ordered Ge0.625Si0.375 (space group P3m1, #156), (0001) biaxial strain, ε = +2.4% by PBEsol -> computed bandgap energy 0.0 eV
Zn2HgBeTe4 (space group I-42m, #121) by PBEsol -> effective mass of electrons 0.09 m_e
ordered Ga0.5Al1.5O3 (space group R3, #146) by PBE -> effective mass of electrons 0.37 m_e
ReW2O9 (space group Cmmm, #65) by PET-OMAD-S (machine-learned potential) -> G_Hill 113.0 GPa, VRH Young's modulus 280.9 GPa, isotropic Poisson ratio (VRH) 0.243, speed of sound (longitudinal, polycrystalline) 7.165 km/s, shear sound speed (polycrystalline) 4.172 km/s, θ_D from elastic constants 560.2 K
Sn3PbTe4 (space group Pm-3m) by mBJ -> computed bandgap energy 0.2 eV
WGa3Sc3O12 (space group R3, #146) by PBE (remark: doubtful) -> effective mass of electrons 3.21 m_e
ZnCdSSe (space group Pmm2, #25), (010)-plane biaxial strain: +2%, cell clamped out of plane by HSE06@PBE -> computed bandgap energy 1.7 eV [experiment: Cd0.5Zn0.5S0.5Se0.5 (wurtzite, P63mc): band gap = 2.45 eV (film, 300 K, optical transmission)]
Sn5CdSe6 (space group Pmm2, #25) by rVV10 -> density 5.844 g/cm3, ⟨d_NN⟩ 2.918 angstrom, unit-cell edge length a 4.268 angstrom, unit-cell parameter b 12.80 angstrom, c 6.134 angstrom, average of the 3 shortest interatomic distances from the Se site 2.963 angstrom
CuZnInSb2 (space group Pmmm), at 1.5 GPa by r2SCAN (remark: doubtful) -> total DOS at the Fermi energy 0.436 states/eV per atom
NbTaSc2O8 (space group Immm, #71) by MACE-MPA-0 (machine-learned potential) -> G_Hill 86.30 GPa, VRH Young's modulus 223.2 GPa, isotropic Poisson ratio (VRH) 0.293, speed of sound (longitudinal, polycrystalline) 7.282 km/s, shear sound speed (polycrystalline) 3.939 km/s, θ_D from elastic constants 568.0 K
Ru3NiSi4 (space group Pm), -3.6% biaxial strain in the (100) plane by PBEsol -> mean atomic volume 12 Å³ per atom
PdPt (space group R-3m, #166), in the FePd lattice by r2SCAN -> computed bandgap energy 0.0 eV
HgCd3S2Se2 (space group Pmm2, #25), (100) biaxial strain, ε = +1.5% by Stillinger-Weber (force field) -> elastic strain energy 4.287 meV per atom, average in-plane stress (tensile positive) 1.701 GPa
α-HAlO2 by HSE06@PBE -> computed direct band gap 7.876 eV
Sc2PCl3 (space group P4/mmm) by PET-MAD-S 1.6 (machine-learned potential) -> second-order elastic constant C44 24.71 GPa
ZnSnF6 (space group Pm) by PBE0@PBE -> computed direct band gap 4.789 eV
3C-carborundum (space group F-43m, #216), (111) biaxial strain, ε = -1% by HSE06@PBE -> computed direct band gap 5.707 eV [experiment: unstrained SiC (3C, F-43m): smallest direct gap = 6.0 eV (298 K)]
vanadium(IV) oxide (space group I4/mmm, #139), moments aligned ferromagnetically by PBE -> net magnetization 0.3 μB/atom
WMo3Te8 (space group Imm2), at 4.5 GPa by r2SCAN+rVV10 -> mean atomic volume 24 Å³ per atom
ordered WSe0.25Te1.75 (space group P3m1, #156) by HSE06@PBE -> computed bandgap energy 1.0 eV
FeCoAgPb (space group F-43m) by PBE -> computed bandgap energy 0.0 eV
delafossite copper scandium oxide (space group R-3m, #166) by PBE -> effective mass of electrons 0.73 m_e
CrRe2 (space group P-3m1, #164), (10-10) biaxial strain, ε = +1.2% by PET-MAD-S 1.6 (machine-learned potential) -> elastic strain energy 5.723 meV per atom, average in-plane stress (tensile positive) 5.343 GPa
Pb6SSe3Te2 (space group Pm), -1.5% uniaxial strain along [001] by PBEsol -> mean atomic volume 29 Å³ per atom
SnO2 (space group P3221) by r2SCAN -> computed direct band gap 2.342 eV [experiment: SnO2 (rutile, P42/mnm): band gap = 3.7 eV]
ordered Ge0.75Si0.25 (space group P-4m2, #115) by revPBE -> mean atomic volume 24 Å³ per atom
Ni3Co4NbSi4 (space group Pm, #6) by PBEsol -> average of the 13 shortest interatomic distances from the Nb site 2.615 angstrom
SnZnPSb (space group Pmm2, #25) by PBE -> enthalpy of formation -0.1 eV/atom
CoCdO2 (space group P-4m2, #115), +1% strain applied along the [110] axis by PBEsol (remark: doubtful) -> electronic DOS in a window of about ±0.4 eV centered on the Fermi energy 0.502 states/eV per atom
γ′-AlPt3 by PBEsol -> second-order elastic constant C44 130.6 GPa, isotropic Poisson ratio (VRH) 0.315, speed of sound (longitudinal, polycrystalline) 4.772 km/s, shear sound speed (polycrystalline) 2.482 km/s, θ_D from elastic constants 339.0 K
Al2PbS4 (space group Cccm, #66), (001)-plane biaxial strain: +2%, cell clamped out of plane by PET-OMat-S (machine-learned potential) -> elastic strain energy 5.821 meV per atom, average in-plane stress (tensile positive) 1.857 GPa
AgCuBr2 (space group R3m, #160), -2% strain applied along the [0001] axis by PBEsol -> computed bandgap energy 0.3 eV